| compound | space group | case | theory | mean atomic volume [Å³ per atom] | experiment |
|---|---|---|---|---|---|
| PdCo5 | P-6m2, hexagonal | - | AM05 | 11 | - |
| BiScAl2O6 | I-42m, tetragonal | P = 8 GPa | LDA | 9 | - |
| cubic barium zirconate | - | initial space group: Pm-3m | PBE | 15 | volume 14.73 Å³/atom (diffraction) |
| CsPbClBr2 | P4/mmm | -4.5% uniaxial strain along [100] | PBE | 40 | - |